Computed values

* cubic spinel cadmium indate: vdW-DF-cx volume 14 Å³/atom [lab value: volume = 13.75 Å³/atom (diffraction)]
* kesterite Ag2ZnSiS4, +1.6% strain applied along the [110] axis: DFT (PBEsol) volume 20 Å³/atom
* CaSiSeO6 in P312: r2SCAN meta-GGA (remark: doubtful) hole mass (harmonic mean over directions) 4.728 m_e
* YBaCuFeO5 in P4mm, +2% [001] uniaxial strain, lateral dimensions fixed: PET-OMat-S (machine-learned potential) (remark: not the ground state) lowest optical phonon at the zone centre (negative if imaginary) 80.83 cm⁻¹
* RbAu3Si in R3m, (11-20) in-plane biaxial strain of +0.5%: HSE06 hybrid DFT lowest optical phonon at the zone centre (negative if imaginary) 43.13 cm⁻¹
* InGa4N2As3 in R3m: DFT (PBEsol) volume 19 Å³/atom
* ordered In0.75Ga0.25S in R3m: rVV10 volume 26 Å³/atom
* FeIr2Rh in I-4m2, pressure: 2 GPa: LAK magnetic moment 0.9 μB/atom
* CaPdTe in F-43m: B1WC volume 24 Å³/atom
* CdBi2SiN4 in I-42m, pressure: 10 GPa: MS0 density of states within about 0.2 eV of the Fermi level 0.087 states/eV per atom
* Rb2Ra2S3 in C2/m: DFT (PBEsol) formation energy -1.5 eV/atom
* Nb3Pt2 in I4/mmm: DFT (PBEsol) volume 16 Å³/atom
* LiAgAlGaS4 in I-4: PET-OMat-S (machine-learned potential) transverse speed of sound in a polycrystal 2.619 km/s, elastic Debye temperature 316.8 K
* MoPt2-type CrNi2: HSE06 hybrid DFT formation energy 0.5 eV/atom
* Rb2TlI3 in Immm: DFT-LDA lowest optical phonon at the zone centre (negative if imaginary) 23.53 cm⁻¹, mean electronic relative permittivity 3.981, long-wavelength refractive index (mean over directions) 1.995
* Ni2AgCuIn2 in P3m1, (11-20) in-plane biaxial strain of -1%: r²SCAN+rVV10 volume 15 Å³/atom